{"formula": "monoclinic ordered MoSe₁.₂₅S₀.₇₅", "sg": "Cm", "xc": "GFN1-xTB (tight binding)", "mean atomic volume [Å³/atom]": 19.2}
{"formula": "tetragonal Tl₂InGaSe₄", "sg": "I4̄2m", "xc": "MACE-MPA-0 (machine-learned potential)", "mean atomic volume [Å³/atom]": 29.2}
{"formula": "Ag2ClI", "sg": "R-3m", "xc": "PET-OMat-S (machine-learned potential)", "C44 [GPa]": 6.95, "Poisson's ratio (Voigt–Reuss–Hill average)": 0.405, "longitudinal wave velocity of the polycrystalline aggregate [km/s]": 2.819, "polycrystalline shear wave velocity [km/s]": 1.127, "Debye temperature derived from elastic moduli [K]": 129.0}
{"formula": "monoclinic ordered Ge₀.₂Si₀.₈", "sg": "C2/m", "case": "+2% uniaxial strain along [010]", "xc": "DFT (LDA)", "m_e* [m0]": 0.29}
{"formula": "hexagonal WZrS₄", "sg": "P6̄m2", "xc": "DFT (LDA)", "mean atomic volume [Å³/atom]": 18.8}
{"formula": "C15 ZrMo2", "sg": "Fd-3m", "case": "+0.8% uniaxial strain along [110]", "xc": "DFT-PBEsol", "mean atomic volume [Å³/atom]": 17.9, "experimental value": "unstrained ZrMo2 (Fd-3m): volume 18.15 Å³/atom (diffraction)"}
{"formula": "ZnAl2O4 spinel", "sg": "Fd-3m", "case": "-3% biaxial strain in the (001) plane", "xc": "HSE06@PBE", "calculated minimum direct energy gap [eV]": 5.923}
{"formula": "tetragonal IrPt₃", "sg": "P4/mmm", "case": "+1.2% shear strain between [100] and [001]", "xc": "DFT-r2SCAN", "DOS within ~0.2 eV of E_F [states/eV per atom]": 1.592}